Within PBE, Fe1 Li1 O4 Ti1 in #5 is found to have an a-axis lattice constant of 5.516 angstrom, a lattice parameter b of 9.508 angstrom, a unit-cell parameter c of 3.841 angstrom, a ρ_calc of 4.011 g cm⁻³, an average nearest-neighbor distance ⟨d_NN⟩ of 1.968 angstrom and a β (conventional cell) of 134.1 °.

Within PBE+U, RbKMnF5 in C2/m is found to have an a-axis lattice constant of 13.38 angstrom, a lattice parameter b of 6.002 angstrom, a unit-cell parameter c of 7.626 angstrom and a β (conventional cell) of 117.5 °.

Al1 Cu1 in #166 was studied in PBEsol, where its a-axis lattice constant equals 2.748 angstrom, its unit-cell parameter c equals 12.21 angstrom, its ρ_calc equals 5.645 g cm⁻³ and its average nearest-neighbor distance ⟨d_NN⟩ equals 2.581 angstrom. Experimentally, Al1 Cu1 (body-centered orthorhombic) has a density of 5.13 g/cm³.

Within rVV10, romarchite (SnO) (under biaxial strain of -2% in the (001) plane) is found to have an a-axis lattice constant of 3.812 angstrom, a unit-cell parameter c of 5.048 angstrom, a ρ_calc of 6.098 g cm⁻³, an average nearest-neighbor distance ⟨d_NN⟩ of 2.248 angstrom, a shortest O nearest-neighbour distance of 2.248 angstrom and a maximum first-shell bond length around oxygen of 2.248 angstrom. Experiment gives unstrained SnO (P4/nmm) a density of 6.45 g/cm³ (given as specific gravity). Experiment gives unstrained SnO (tetragonal, PbO type, P4/nmm) a = 3.799, c = 4.841 Å (X-ray powder diffraction).

Within rev-vdW-DF2, MoTeO6 in Pmn21 is found to have an a-axis lattice constant of 3.780 angstrom, a lattice parameter b of 13.55 angstrom, a unit-cell parameter c of 3.809 angstrom, a ρ_calc of 5.440 g cm⁻³ and an average nearest-neighbor distance ⟨d_NN⟩ of 1.844 angstrom.

Se1 Te1 W1 in #186 was studied in PBE+D3(BJ), where its a-axis lattice constant equals 3.388 angstrom, its unit-cell parameter c equals 13.23 angstrom, its ρ_calc equals 9.859 g cm⁻³ and its average nearest-neighbor distance ⟨d_NN⟩ equals 2.604 angstrom.

Within PBE, a freestanding sheet of Mo1 Se1 Te1 is found to have an a-axis lattice constant of 3.436 angstrom, an average nearest-neighbor distance ⟨d_NN⟩ of 2.614 angstrom and a thickness t measured between outermost atomic centres of 3.483 angstrom.

Within PBE, As1 Cr1 in #62 (under biaxial strain of -0.8% in the (100) plane) is found to have an a-axis lattice constant of 5.694 angstrom, a lattice parameter b of 3.548 angstrom, a unit-cell parameter c of 6.223 angstrom, a ρ_calc of 6.704 g cm⁻³, an average nearest-neighbor distance ⟨d_NN⟩ of 2.466 angstrom and a shortest As nearest-neighbour distance of 2.466 angstrom. Measurements on As1 Cr1 (Pnma) find a = 5.741, b = 3.486, c = 6.222 Å (diffraction, on the paper's own axes). Measurements on unstrained As1 Cr1 (B31 (MnP type), Pnma) find a density of 6.81 g/cm³.

Pt1 S1 Se1 in #2 was studied in PBE+D3(BJ), where its a-axis lattice constant equals 3.668 angstrom, its lattice parameter b equals 6.054 angstrom, its unit-cell parameter c equals 6.106 angstrom, its ρ_calc equals 9.005 g cm⁻³ and its average nearest-neighbor distance ⟨d_NN⟩ equals 2.433 angstrom.

Within PBEsol, Br6 Li3 Mo1 in #225 (at 15 GPa) is found to have an a-axis lattice constant of 9.303 angstrom, a ρ_calc of 4.919 g cm⁻³, an average nearest-neighbor distance ⟨d_NN⟩ of 2.482 angstrom and an average distance from the Br site to its 2 nearest neighbors of 2.326 angstrom.

Ag3SnP7 in P21/m (+3% biaxial strain in the (001) plane) was studied in r²SCAN, where its a-axis lattice constant equals 6.569 angstrom, its lattice parameter b equals 11.47 angstrom, its unit-cell parameter c equals 6.481 angstrom, its ρ_calc equals 4.744 g cm⁻³, its average nearest-neighbor distance ⟨d_NN⟩ equals 2.327 angstrom and its shortest Sn nearest-neighbour distance equals 2.670 angstrom. As measured, Ag3SnP7 (P21/m) has a = 6.36, b = 11.071, c = 6.518 Å (diffraction structure determination, on the paper's own axes).

Ba2ZnBi2 in Ibam was studied in PBEsol, where its a-axis lattice constant equals 7.241 angstrom, its lattice parameter b equals 14.26 angstrom, its unit-cell parameter c equals 7.041 angstrom, its ρ_calc equals 6.923 g cm⁻³ and its average nearest-neighbor distance ⟨d_NN⟩ equals 3.041 angstrom. Measurements on Ba2ZnBi2 (Ibam) find a = 7.28, b = 14.325, c = 7.089 Å (200 K, diffraction, on the paper's own axes).

O4 Si1 Zn2 in #122 (uniaxial strain ε = +2.4% along [001]) was studied in PBEsol, where its a-axis lattice constant equals 6.963 angstrom, its unit-cell parameter c equals 6.593 angstrom, its ρ_calc equals 4.631 g cm⁻³, its average nearest-neighbor distance ⟨d_NN⟩ equals 1.739 angstrom, its shortest O nearest-neighbour distance equals 1.650 angstrom and its maximum first-shell bond length around oxygen equals 1.650 angstrom. Experiment gives unstrained O4 Si1 Zn2 (I-42d) a = 7.007, c = 6.464 Å (diffraction structure refinement). Experiment gives unstrained O4 Si1 Zn2 (willemite, R-3) a density of 4 g/cm³ (specific gravity of mineral).

Within PBEsol, YSc2In2N5 in R3m is found to have an a-axis lattice constant of 3.294 angstrom, a unit-cell parameter c of 39.42 angstrom, a ρ_calc of 6.434 g cm⁻³ and an average nearest-neighbor distance ⟨d_NN⟩ of 2.289 angstrom.

AgCuO in Cmme was studied in PBE, where its a-axis lattice constant equals 6.065 angstrom, its lattice parameter b equals 7.430 angstrom, its unit-cell parameter c equals 4.217 angstrom, its ρ_calc equals 6.550 g cm⁻³ and its average nearest-neighbor distance ⟨d_NN⟩ equals 1.939 angstrom.

Within PBEsol, P1 Ti1 in #194 is found to have an a-axis lattice constant of 3.376 angstrom, a unit-cell parameter c of 12.42 angstrom, a ρ_calc of 4.273 g cm⁻³, an average nearest-neighbor distance ⟨d_NN⟩ of 2.489 angstrom and a shortest Ti nearest-neighbor distance of 2.486 angstrom. In experiments on P1 Ti1 (P63/mmc), a = 3.513, c = 11.75 Å (TiAs type, 298 K) and the density is 4.08 g/cm³ (crystal or theoretical maximum density).